First-principles data

super-tetragonal bismuth ferrite, under biaxial strain of -1.5% in the (001) plane by rev-vdW-DF2 → strain component in the direction normal to (001) 1.851 %
Pt8GeSi7 (space group Pm) by DFT-PBE → E_form -0.6 eV atom⁻¹
Ba2BiTaO6 (barium bismuth tantalum oxide) (space group Amm2) by MACE-MPA-0 (machine-learned potential) → lowest ω_opt(Γ) (< 0 if imaginary) 14.58 cm-1
AlInAsSb (space group P3m1) by SevenNet-0 (machine-learned potential) → lowest ω_opt(Γ) (< 0 if imaginary) 55.91 cm-1
NbWS4 (niobium tungsten sulfide), 2D slab, uniaxial ΔL/L_0 = -1% along the in-plane direction orthogonal to a shortest lattice vector by DFT-PBEsol → in-plane strain perpendicular to the loading direction 0.283 %
Pb2CGe (space group P-4m2) by PET-OMAD-S (machine-learned potential) (remark: without LO-TO splitting) → highest phonon wavenumber at q = 0 (without LO–TO splitting) 419 cm-1
SiC (space group F-43m), on the lattice of GeC by DFT-PBE → mean distance to the closest neighbouring atom 1.994 Å, avg. NN distance at the Si site (4 neighbors) 1.994 Å
Co2LiOF3 (space group R3m) by DFT-r2SCAN → net magnetization 0.0 μ_B/atom
SrCaO2 (space group P4/mmm) by DFT-r2SCAN → directionally averaged hole effective mass (harmonic mean) 0.909 m₀, Hill shear modulus 68.31 GPa, Hill Young's modulus E_H 167.9 GPa, elastic modulus C11 191.7 GPa, elastic modulus C12 64.16 GPa
HfO2 (space group P42/nmc), +1.5% uniaxial strain along [001] by DFT-PBEsol → lattice parameter a 3.547 Å, c 5.208 Å, ρ 10.67 g/cm^3, mean distance to the closest neighbouring atom 2.051 Å, minimum distance from Hf to its nearest neighbors 2.051 Å, largest Hf–ligand distance in the first coordination shell 2.051 Å [experiment: unstrained HfO2 (phase not stated): density = 10.2 g/cm³]
seifertite (silica) (space group Pbcn) by DFT-PBEsol → relative permittivity ε_r (electronic contribution, averaged over directions) 3.533, orientationally averaged refractive index in the long-wavelength limit 1.879 [experiment: SiO2 (amorphous): electronic permittivity = 2.25; SiO2 (quartz): refractive index = 1.544 (white light)]
ZrSe2 (space group P-3m1), -1% uniaxial strain along [1-100] by PBE+D3(BJ) → atomic volume 24 Å³/atom
zinc-blende LiF (space group F-43m) by DFT (LDA) → atomic volume 10 Å³/atom [experiment: LiF (Fm-3m): volume = 8.17 Å³/atom (diffraction)]
TaTiSiGe (space group Pmm2), -1% [010] uniaxial strain by PET-OMat-S (machine-learned potential) → atomic volume 16 Å³/atom
alpha-tin monosulfide (space group Pnma) by LDA (VWN) (remark: doubtful) → calculated direct band gap 1.047 eV [experiment: smallest direct gap = 1.33 eV (orthorhombic layered, single crystal, 300 K, spectroscopic ellipsometry)]
W5Ge4Si6 (space group Cm), under biaxial strain of -2% in the (001) plane by DFT-PBEsol → mean density of states in a window of roughly ±0.4 eV centred on E_F 0.178 states/eV per atom, mean in-plane normal stress in the tension-positive convention -11.29 GPa
intermetallic BaSrCa2Sn2 (space group Pmn21), +5.4% shear, axes [001] and [100] by DFT-PBEsol → calculated direct band gap 0.291 eV
ScInN2 (scandium indium nitride) (space group R-3m) by DFT-PBEsol → atomic volume 12 Å³/atom
Ge3Si5 (space group Amm2) by DFT-PBEsol → calculated direct band gap 0.435 eV
Ge7Si3 (space group R3m) by DFT-PBEsol → lattice parameter a 3.956 Å, c 48.40 Å, ρ 4.502 g/cm^3, mean distance to the closest neighbouring atom 2.410 Å, minimum distance from Ge to its nearest neighbors 2.395 Å, largest Ge–ligand distance in the first coordination shell 2.457 Å
Co4HfZrSi4 (cobalt hafnium zirconium silicide) (space group P4/mmm), [110] axis strained by +3.6%, remaining dimensions unchanged by DFT-r2SCAN → mean density of states in a window of roughly ±0.2 eV centred on E_F 0.550 states/eV per atom, total energy per atom referenced to zero strain 18.26 meV/atom, uniaxial normal stress (compression negative) 11.70 GPa
Ga7Sb2As5 (space group R3m) by DFT-PBE → atomic volume 26 Å³/atom
CdAuP3 (cadmium gold phosphide) (space group C2/m), under biaxial strain of -2% in the (010) plane by WC → atomic volume 19 Å³/atom
Pb3SiGe4 (space group P-43m) by DFT-PBE → mean density of states in a window of roughly ±0.2 eV centred on E_F 0.159 states/eV per atom